Os<sub>2</sub>TiHfAs<sub>2</sub> in Amm2, orthorhombic
functional: r2SCAN
remark: doubtful: the average over energy may be far from the value at the Fermi level itself, and can even change the other way
electronic DOS in a window of about ±0.4 eV centered on the Fermi energy: 0.512 states/eV per atom

MgCuO2 in P3m1, trigonal, P3m1 configuration, 25% heteroatomic pairs
functional: LDA
electronic DOS in a window of about ±0.4 eV centered on the Fermi energy: 0.593 states/eV per atom
maximum local spin moment: 0.002 μB

Au<sub>2</sub>Li in Cmmm, orthorhombic
functional: TPSS
electronic DOS in a window of about ±0.4 eV centered on the Fermi energy: 0.252 states/eV per atom

MoZrN<sub>2</sub> in P3m1, trigonal
functional: AM05
electronic DOS in a window of about ±0.4 eV centered on the Fermi energy: 0.394 states/eV per atom

Hf<sub>4</sub>CN<sub>2</sub> in Cmme, orthorhombic
functional: PBEsol
electronic DOS in a window of about ±0.4 eV centered on the Fermi energy: 0.467 states/eV per atom
configurational energy (I-4m2 ordering taken as zero): 0.928 meV per atom

TiTaO<sub>4</sub> in P-42<sub>1</sub>m, tetragonal, at the lattice parameters of TaNbO<sub>4</sub>
functional: LDA
remark: doubtful
electronic DOS in a window of about ±0.4 eV centered on the Fermi energy: 0.463 states/eV per atom

WHfN<sub>2</sub> in P-6, hexagonal, ε<sub>biax</sub> = +1.5% in the (0001) plane
functional: r2SCAN
electronic DOS in a window of about ±0.4 eV centered on the Fermi energy: 0.151 states/eV per atom
strain-induced change in total energy: 10.04 meV per atom
⟨σ<sub>∥</sub>⟩ (tension positive): 9.461 GPa

Sn<sub>6</sub>Mn<sub>6</sub>Mg in P6/mmm, hexagonal, (0001)-layered antiferromagnetic order
functional: PBE
electronic DOS in a window of about ±0.4 eV centered on the Fermi energy: 0.721 states/eV per atom
maximum local spin moment: 2.279 μB
observed: Sn6Mn6Mg (P6/mmm): ordered moment 2.32 μB (powder, for Mn, 2 K, neutron diffraction)

CuCo2O4 in Fd-3m
functional: PBE+U
remark: doubtful: the cells may be in different spin or electronic states, so their differences needn't come from the stated change
electronic DOS in a window of about ±0.4 eV centered on the Fermi energy: 0.699 states/eV per atom
spin polarization near the Fermi level: 46.22 %
maximum local spin moment: 2.660 μB

MoSiC<sub>2</sub> in Amm2, orthorhombic, Pm ordered phase, 67% dissimilar pairs
functional: r2SCAN
electronic DOS in a window of about ±0.4 eV centered on the Fermi energy: 0.636 states/eV per atom
configurational energy (R3m ordering taken as zero): 145.9 meV per atom

PtFe in R-3m, rhombohedral, (11-20)-layered antiferromagnetic order
functional: PBEsol
electronic DOS in a window of about ±0.4 eV centered on the Fermi energy: 1.435 states/eV per atom
maximum local spin moment: 2.666 μB
energy difference E − E(FM start): 213.3 meV per Fe atom
observed: PtFe (CuAuI type, P4/mmm): ordered moment 2.8 μB (for Fe, 300 K, ordered, moment parallel to c, neutron diffraction)

MoWTe<sub>4</sub> in P2<sub>1</sub>/m, monoclinic
functional: optB88-vdW
electronic DOS in a window of about ±0.4 eV centered on the Fermi energy: 0.328 states/eV per atom